How well do first-principles methods describe hexagonal YAlO3?

Lattice constant c
- calculated, HSE06: 11.33 Å
- calculated, PBE: 11.47 Å
- calculated, r2SCAN+D3: 11.35 Å
- calculated, LDA: 11.23 Å
- calculated, PBE+D3: 11.41 Å
- calculated, r2SCAN: 11.38 Å
- calculated, r2SCAN+rVV10: 11.35 Å
- calculated, PBEsol: 11.36 Å
- calculated, BLYP: 11.54 Å
- calculated, r2SCAN0: 11.29 Å
- calculated, PBE0: 11.33 Å
- calculated, RPBE: 11.55 Å
- calculated, vdW-DF2: 11.62 Å
- calculated, rev-vdW-DF2: 11.44 Å
- experiment: 10.52 Å (hexagonal)

Volume
- calculated, PBE: 12.01 Å³/atom
- calculated, r2SCAN+D3: 11.66 Å³/atom
- calculated, rev-vdW-DF2: 11.86 Å³/atom
- calculated, PBEsol: 11.67 Å³/atom
- calculated, vdW-DF-C09: 11.84 Å³/atom
- calculated, r2SCAN: 11.75 Å³/atom
- calculated, HSE06: 11.7 Å³/atom
- calculated, PBE+D3: 11.79 Å³/atom
- calculated, LAK: 11.98 Å³/atom
- calculated, LDA: 11.35 Å³/atom
- calculated, r2SCAN+rVV10: 11.68 Å³/atom
- calculated, BLYP: 12.29 Å³/atom
- calculated, optB88-vdW: 11.89 Å³/atom
- calculated, PBE0: 11.7 Å³/atom
- experiment: 12.34 Å³/atom (diffraction)

Lattice constant a
- calculated, PBEsol: 3.444 Å
- calculated, PBE: 3.476 Å
- calculated, MS2: 3.453 Å
- calculated, r2SCAN+D4: 3.447 Å
- calculated, HSE06: 3.452 Å
- calculated, PBE+D3: 3.454 Å
- calculated, RPBE: 3.505 Å
- calculated, r2SCAN+rVV10: 3.448 Å
- calculated, B3LYP: 3.477 Å
- calculated, HSEsol: 3.431 Å
- calculated, r2SCANh: 3.45 Å
- calculated, r2SCAN: 3.453 Å
- calculated, PBE0: 3.453 Å
- calculated, LDA: 3.419 Å
- experiment: 3.68 Å ((1,0)-type)
- experiment: 3.678 Å (hexagonal)